Simulation summary

According to GGA-PBE, AlSb (F-43m) has a cell volume per atom of 30.3 Å³ per atom. As measured, it has a volume of 28.86 Å³/atom (diffraction).